DFT results

According to DFT-PBEsol, FePt (R-3m) has a volume of 14 Å³ per atom. As measured, FePt (P4/mmm) has a volume of 13.70 Å³/atom (diffraction).